* TaMo4Se10 in P1, at 4.5 GPa: GFN1-xTB (tight binding) cell volume per atom 18.1 Å³/atom
* copper zinc tin sulfide Cu₂ZnSnS₄ in I4̄2m, tetragonal, +2.25% uniaxial strain parallel to [110]: LDA cell volume per atom 19.3 Å³/atom; vs experimental value: unstrained Cu2ZnSnS4 (I-4): volume = 20.02 Å³/atom (293 K, diffraction)
* strontium magnesium zinc silicide SrMgZnSi₂ in P4₂/mmc, tetragonal: TM cell volume per atom 20.1 Å³/atom
* lead magnesium selenide PbMgSe₂ in Pmmn, orthorhombic: rev-vdW-DF2 cell volume per atom 29.0 Å³/atom
* zinc beryllium sulfide ZnBe₂S₃ in Cc, monoclinic: HSE06 cell volume per atom 16.0 Å³/atom
* PdHgIn4 in P4/mmm: vdW-DF3-opt2 cell volume per atom 24.7 Å³/atom
* Y4Ir3Au in P4/mmm, at 3 GPa: r²SCAN cell volume per atom 20.3 Å³/atom
* Hf-Pd compound HfPd₃ in Pm3̄m, cubic: HSE06 cell volume per atom 15.7 Å³/atom; vs experimental value: HfPd3 (P63/mmc): volume = 15.57 Å³/atom (diffraction)
* V-Mn-Co compound V₆MnCo in Cmmm, orthorhombic, under 7.5 GPa pressure: r²SCAN cell volume per atom 11.8 Å³/atom
* magnesium zinc oxide MgZn₂O₃ in P3m1, trigonal: rigid-ion Morse (force field) cell volume per atom 11.8 Å³/atom
* C₁₈H₈N₄O₂ in C2/m, monoclinic, under 2 GPa pressure: HSE06+D3(BJ) cell volume per atom 8.8 Å³/atom; vs experimental value: C18H8N4O2 (C2/m) at ambient pressure: volume = 10.04 Å³/atom (296 K, diffraction)
* Mo-Co-Ru compound Mo₃Co₃Ru₂ in Pmm2, orthorhombic: r²SCAN (remark: doubtful) cell volume per atom 13.7 Å³/atom
* AgCuPS₄ in I4̄, tetragonal: MACE-MPA-0 (machine-learned potential) cell volume per atom 22.1 Å³/atom
* Ba-Pt-Cu compound BaPt₃Cu₂ in P6/mmm, hexagonal: LDA cell volume per atom 17.1 Å³/atom
* Ti-Co-Pt-Al compound TiCoPtAl in Pmma, orthorhombic: PBEsol cell volume per atom 13.6 Å³/atom
* Al₂In₂S₃Se in Cm, monoclinic, Cm atomic arrangement with 40% mixed pairs: PBEsol cell volume per atom 25.7 Å³/atom
* PbHg2MgTe4 in R3m: SOGGA cell volume per atom 36.5 Å³/atom
* Hf2C in P-3m1: r²SCAN+D3(BJ)-ATM cell volume per atom 16.3 Å³/atom
* BaLaMgSrTe₄ in P2/m, monoclinic: r²SCAN+D4+SOC cell volume per atom 34.7 Å³/atom
* GeSe₄SrZn in Ama2, orthorhombic: PBEsol cell volume per atom 26.2 Å³/atom
* Ag-Al compound Ag₇Al in I4/mmm, tetragonal: PET-OMAD-S (machine-learned potential) cell volume per atom 16.4 Å³/atom
* Zr-Rh-Ga compound Zr₃Rh₂Ga₄ in P6̄, hexagonal, under 4 GPa pressure: PET-OMAD-S (machine-learned potential) cell volume per atom 16.4 Å³/atom
* Ca-Pd-Ga compound CaPdGa in P2₁/c, monoclinic, (100)-plane biaxial strain: +1%: PET-OMat-S (machine-learned potential) cell volume per atom 21.5 Å³/atom
* Bi₄Se₈Si in F4̄3m, cubic: PBEsol cell volume per atom 29.9 Å³/atom
* Rb2GeClBr3 in Immm: PET-OMAD-S (machine-learned potential) cell volume per atom 34.1 Å³/atom
* BaPt4Ag in F-43m: r²SCAN cell volume per atom 19.4 Å³/atom
* cesium niobium iodide Cs₂NbI₆ in Fm3̄m, cubic: PET-OMAD-S (machine-learned potential) cell volume per atom 40.1 Å³/atom
* Mn-Co-Ni compound Mn₅CoNi in R3m, rhombohedral, (0001)-plane biaxial strain: -2%: r²SCAN cell volume per atom 10.1 Å³/atom
* KAgCl3 in R-3c, -0.8% biaxial strain in the (0001) plane: PET-OMat-S (machine-learned potential) cell volume per atom 26.3 Å³/atom
* Pb2Zn2S3Te in Amm2: vdW-DF-cx cell volume per atom 27.3 Å³/atom
* GeNi₂S₄ in Fd3̄m, cubic, (001)-plane biaxial strain: +3%: r²SCAN+SOC cell volume per atom 16.9 Å³/atom
* lanthanum yttrium lutetium oxide La₃Y₂LuO₉ in P3m1, trigonal: r²SCAN cell volume per atom 14.8 Å³/atom